Q: What does DFT-PBE give for Ag1 Na1 Sc2 Se2 Te2 (P4/mmm, #123) (strained +3.6% in shear between [110] and [001])?
A: The calculated band gap is 0.0 eV.

Q: What does DFT-PBE give for Cu6 Sb1 Sn1 (Pmm2, #25) (under uniaxial strain of -1.5% in the [001] direction)?
A: The calculated band gap is 0.0 eV.

Task: estimate the rSCAN result for O6 Si2 Sn1 (C2, #5) (under uniaxial strain of -1.5% in the [100] direction).
Answer: calculated band gap 4.0 eV

Q: What does PBE0 give for alpha-quartz GeO2 (P3221)?
A: The calculated band gap is 6.1 eV.
In experiments on GeO2 (P3221), the band gap is 6.6 eV (hexagonal, quartz type).

Task: estimate the DFT-HSE06 result for Se4 Y2 Zn1 (Fd-3m, #227).
Answer: calculated band gap 1.1 eV

Task: estimate the DFT-PBEsol result for Al1 As3 Ga1 In1 (P3m1, #156) (fixed InGaAlP3 cell).
Answer: calculated band gap 0.6 eV

Task: estimate the DFT-r2SCAN result for ordered Na0.5Li0.5MgF3 (Amm2, #38) (pressurized to 10 GPa).
Answer: calculated band gap 8.9 eV

Task: estimate the PBE0 result for Sr2SnTiO6 (P4/mmm).
Answer: calculated band gap 4.1 eV

Q: What does HSE06@PBE give for ordered Al1.5Ga0.5O3 (R32, #155)?
A: The calculated band gap is 6.7 eV.
Measurements on Al1.5Ga0.5O3 (alloy, R-3c) find a band gap of 7.88 eV (film, XPS energy-loss onset).

Task: estimate the HSE06@PBE result for a sheet of SnPtS4 (+3.6% biaxial strain in its plane).
Answer: calculated band gap 2.2 eV

Task: estimate the DFT-HSE06 result for a two-dimensional (2D) nanosheet of Ge1 Se1 (uniaxial Δa/a_0 = +1.5%, with a the shortest lattice vector).
Answer: calculated band gap 1.3 eV

Q: What does PBE+D3(BJ) give for AlB2N3 (P-6m2)?
A: The calculated band gap is 0.0 eV.